First-principles data

GLLB-SC run on Ge2SeS in Pmc21 finished: calculated band gap in GLLB-SC = 1.71 eV; vs measured: Ge2SeS (alloy, Pnma): band gap = 1.38 eV (polarised absorption and photoreflectance)